r²SCAN predicts that B2 LaMg [Pm-3m] has an elastic stiffness C11 of 45.8 GPa, an elastic stiffness C12 of 28.6 GPa and an elastic stiffness C44 of 37.2 GPa. HSE06 gives Zr2Pd2GaBi [I-42d] a calculated minimum direct band gap of 0.65 eV, a calculated band gap with SOC of 0.61 eV and a calculated smallest direct gap including spin–orbit coupling (SOC) of 0.61 eV. r2SCAN+rVV10 gives monoclinic CsNaS3Ti [C2/c] a ΔE_hull of 4 meV per atom, a cohesive energy per atom of 4.26 eV/atom and a D_calc of 3.18 g/cm^3. r2SCAN+U predicts that CsCrUO6 [P21/c] has a cell volume per atom of 17.4 Å3/atom. When it is measured, the volume is 17.05 Å³/atom (293 K, diffraction). r²SCAN gives the 151Eu Mössbauer resonance in tetragonal Al4EuIrSi2 [P4/mmm] a Eu Mössbauer isomer shift with respect to EuF3 of -10.0 mm/s, a europium nuclear quadrupole coupling e²Qq of 8.17 mm/s, a main component V_zz of the EFG tensor at Eu of 6.50 ×10²¹ V/m² and a Eu-site field-gradient asymmetry parameter of 0.00. r2SCAN+U+rVV10 predicts that monoclinic Br6Mg2Ni [C2/m] has a hole density-of-states effective mass of 3.4 m0, a valence band effective density of states N_v at 300 K of 1.6e+20 per cm³ and an energy offset ΔE to the next same-spin valence band of 0.07 eV. r2SCAN+U predicts that K2Co3(P2O7)2·2H2O [P21/c] has an electron effective mass m_n* (density of states) of 18 m0, a CB effective density of states at 300 K of 1.9e+21 per cm³, a separation between the lowest conduction band and the next one of the same spin of 0.12 eV, a hole density-of-states effective mass of 17 m0, a valence band effective density of states N_v at 300 K of 1.8e+21 per cm³ and an energy offset ΔE to the next same-spin valence band of 0.02 eV. r2SCAN+rVV10 shifted to the HSE06 gap gives orthorhombic As3Ga5Se3 [Pmm2] a refractive index along the a axis at 589 nm of 3.26, a refractive index along the b axis at 589 nm of 3.31 and a c-axis refractive index at 589 nm of 3.35.